SnAg2MgSe4 (P-42m, No. 111) was studied in HSE06, where its computed min. direct gap equals 0.981 eV.

Li2TlAsI6 (R-3) was studied in PBEsol, where its computed min. direct gap equals 1.892 eV.

GeSi4C (Imm2) was studied in HSE06 (remark: doubtful), where its computed min. direct gap equals 0.271 eV.

Within PBEsol0, ScSeF (C2/m) (+2.25% biaxial strain in the (001) plane, other dimensions held) is found to have a computed min. direct gap of 3.384 eV.

Within EV93, W4S5Se3 (P3m1, No. 156) is found to have a computed min. direct gap of 0.440 eV.

Within HSE06, PtSnHf2S8 (P3m1, No. 156) is found to have a computed min. direct gap of 2.266 eV.

Within rev-vdW-DF2, SiTe (Cmc21, No. 36) is found to have a computed min. direct gap of 0.396 eV.

beta-PtO2 was studied in LDA, where its computed min. direct gap equals 0.653 eV.

Within optB88-vdW, In2O3 (Pbcn) is found to have a computed min. direct gap of 1.030 eV. When In2O3 (cubic bixbyite, Ia-3) is measured, the band gap is 2.9 eV.

Within QSGW, GeO2 (P21/c) (on the lattice of TiO2) is found to have a computed min. direct gap of 4.293 eV. As measured, unstrained GeO2 (rutile, P42/mnm) has a band gap of 4.68 eV.

Li2MgSiSe4 (I-4) was studied in HSE06, where its computed min. direct gap equals 3.889 eV.

B4P3Sb (P3m1, No. 156) was studied in HSE06, where its computed min. direct gap equals 1.954 eV.

Within r2SCAN0, BiAlSr2O6 (I4/m, No. 87) is found to have a computed min. direct gap of 3.559 eV.

Within HSE06, SnC (P3m1, No. 156) ((0001) biaxial strain, ε = +2.4%) is found to have a computed min. direct gap of 1.297 eV.

Rb2SICl3Br2 (Fmm2, No. 42) (at the lattice parameters of Cs2SICl3Br2) was studied in PBEsol+D3(BJ), where its computed min. direct gap equals 1.592 eV.

MoZn3N4 (Pmn21, No. 31) ((001) biaxial strain, ε = -3%) was studied in r2SCAN+SOC, where its computed min. direct gap equals 2.693 eV.

Within LC-ωPBE, Al5N3O3 (Pmm2, No. 25) is found to have a computed min. direct gap of 10.85 eV.

HfK2Cl2I4 (C2/m, No. 12) (uniaxial strain ε = +1.2% along [001]) was studied in RS-DDH, where its computed min. direct gap equals 4.064 eV.

matlockite-type BaFCl (P4/nmm) (+1.2% shear strain between [001] and [110]) was studied in r2SCAN, where its computed min. direct gap equals 5.943 eV.

InAgTe2 (I-42m, No. 121) ((110) biaxial strain, ε = +0.5%) was studied in DD-r2SCANH, where its computed min. direct gap equals 1.955 eV. Experiment gives unstrained InAgTe2 (I-42d) a smallest direct gap of 1.12 eV (300 K, absorption).

Ga2Al2AsSb3 (R3m) was studied in MVS, where its computed min. direct gap equals 0.618 eV.

Within HSE06, ScGaAl2N4 (Cmmm) (+1.5% uniaxial strain along [100], other dimensions held) is found to have a computed min. direct gap of 3.546 eV, a strain-induced change in total energy of 3.260 meV/atom and an applied uniaxial stress (σ > 0 for tension) of 7.338 GPa.

AlNa2F5 (P4/mmm, No. 123) was studied in r2SCAN, where its computed min. direct gap equals 6.994 eV.

Within SCAN+rVV10, CdNaCsSe2 (I-4m2, No. 119) (at the lattice parameters of CsNaCdS2) is found to have a computed min. direct gap of 1.883 eV.

Fr2AsOCl4F (I4mm) (-2.4% uniaxial strain along [001]) was studied in HSEsol, where its computed min. direct gap equals 3.456 eV.

Within N12-SX, RhMgRbCl6 (P312, No. 149) is found to have a computed min. direct gap of 3.766 eV.

ZrGe4SiN8 (R3m) was studied in evGW@r2SCAN, where its computed min. direct gap equals 2.631 eV.

In6NP4As (P3m1) (at 2 GPa) was studied in r2SCAN50, where its computed min. direct gap equals 1.998 eV.

SrLiSb (P4/nmm, No. 129) was studied in HSE06, where its computed min. direct gap equals 1.306 eV.

Within LDA, wurtzite ZnS (P63mc) (+2% biaxial strain in the (10-10) plane) is found to have a computed min. direct gap of 1.716 eV. When unstrained ZnS (2H, P63mc) is measured, the band gap is 3.91 eV (2 K, gap at Gamma).

Within TASK, MgBaAsH (P4/nmm, No. 129) is found to have a computed min. direct gap of 2.591 eV.

Within HSE06, AlGa2As3 (P3m1, No. 156) (+3.6% biaxial strain in (0001), no Poisson relaxation) is found to have a computed min. direct gap of 0.927 eV, a strain-induced change in total energy of 31.66 meV/atom and an average in-plane stress (tensile positive) of 5.654 GPa.